First-principles data

A15 V3Sn (Pm-3n) by HSE06+D3 → theoretical band gap 0.1 eV; vs experiment: band gap 0 eV (A15, a metal, no gap)
Cs3Nb2AsSe11 (Cc), cell and ions relaxed in r2SCAN+rVV10 by DD-RSH-CAM with spin-orbit coupling → theoretical band gap 2.4 eV
K3B6O10Br (R3m), at the r²SCAN equilibrium geometry by DD-r²SCANH with spin-orbit coupling → theoretical band gap 8.6 eV
NaBaP3O9 (P212121), on the r2SCAN structure by LC-ωPBE → theoretical band gap 13.2 eV
RbCuZrSe3 (Cmcm) by r²SCAN0 → theoretical band gap 1.9 eV; vs experiment: band gap 0.95 eV (diffuse reflectance)
CrCl2 (Pnnm) by rVV10 → theoretical band gap 0.9 eV
Na2Ta4O11 (R-3c), at the r²SCAN equilibrium geometry by G₀W₀@r²SCAN → theoretical band gap 5.4 eV; vs experiment: band gap 4.1 eV (powder, UV-vis diffuse reflectance)
SrFe12O19 (P6_3/mmc) by HSE06+D3 (remark: D3 may have made this false) → theoretical band gap 2.6 eV; vs experiment: smallest direct gap 1.7 eV
Pd3P2S8 (P-3m1) by HSE → theoretical band gap 2.7 eV; vs experiment: band gap 2.0 eV (trigonal layered kagome, single crystal, optical transmittance)
Gd4GaSbS9 (Aea2), at the r²SCAN equilibrium geometry by r²SCANh → theoretical band gap 3.1 eV; vs experiment: band gap 2.41 eV (orthorhombic)
wolframite InTaO4 (P2/c), at the r²SCAN equilibrium geometry by LC-ωPBE → theoretical band gap 10.9 eV
delafossite CuGaO2 by rVV10 → theoretical band gap 0.7 eV; vs experiment: band gap 2.55 eV (powder, optical absorption)
Cs2Hg3S4 (Ibam) by r²SCANh → theoretical band gap 2.9 eV; vs experiment: band gap 2.81 eV (direct)
Tl4CdI6 (P4/mnc) by B3LYP (remark: it relaxed far from the starting structure) → theoretical band gap 3.5 eV; vs experiment: band gap 2.8 eV
Rb5Li6B11O22 (C2), on the r2SCAN structure by DD-r²SCANH with spin-orbit coupling → theoretical band gap 8.6 eV
rhombohedral CsGeBr3 (R3m), cell and ions relaxed in r2SCAN+rVV10 by GLLB-SC → theoretical band gap 1.7 eV
AsI3 (R-3), on the r2SCAN+rVV10 structure by QSGW → theoretical band gap 3.5 eV; vs experiment: band gap 2.08 eV (293 K, indirect, optical absorption)
hexagonal Na3Sb, cell and ions relaxed in r2SCAN+rVV10 by HSE06 with spin-orbit coupling → theoretical band gap 0.8 eV; vs experiment: band gap 1.1 eV (hexagonal, Na3As type, n-type)
Sb2O5 (C2/c) by r²SCANh → theoretical band gap 2.3 eV; vs experiment: Sb2O5 (phase not stated): band gap 3.0 eV (anodic passive film on the metal)
Cs3Sb2Br9 (P-3m1), cell and ions relaxed in r2SCAN+rVV10 by G₀W₀@r²SCAN → theoretical band gap 3.2 eV; vs experiment: band gap 2.36 eV (trigonal)
NaCl-type BaO, at the r²SCAN equilibrium geometry by CAM-B3LYP → theoretical band gap 6.5 eV; vs experiment: band gap 3.8 eV (cubic, 300 K)
monazite CePO4 by r²SCAN0 → theoretical band gap 6.0 eV
CsLaP4O12 (P21), on the r2SCAN structure by DD-r²SCANH with spin-orbit coupling → theoretical band gap 9.7 eV
GaBr3 (P2_1/c) by PBE0 → theoretical band gap 5.6 eV